- lutetium dodecaboride (LuB₁₂) (Fm-3m), wavelength: 633, thickness: 10: r2SCAN, from the optical spectrum plasma energy of the free electrons 5.45 eV; vs observed: plasma energy = 4.9 eV (fit to optical spectra)
- half-Heusler CoHfSb, element: Sb: r2SCAN, harmonic lowest optical phonon at Γ (negative if imaginary) by r2SCAN 180 cm⁻¹, highest phonon at Γ without the LO shift by r2SCAN 236 cm⁻¹, lowest phonon among the waves that double the cell (negative if imaginary) by r2SCAN 89 cm⁻¹, most imaginary phonon (negative, or 0 if there is none) by r2SCAN 0 cm⁻¹, top of the phonon spectrum by r2SCAN 287 cm⁻¹, mean phonon frequency by r2SCAN 174 cm⁻¹